Simulation summary

6H-BaTiO3, uniaxially strained by -2% along [0001]
functional: SevenNet-0+D3(BJ) (machine-learned potential)
average volume per atom: 13.2 A^3/atom
observed: unstrained BaTiO3 (P63/mmc): volume 13.21 Å³/atom (296 K, diffraction)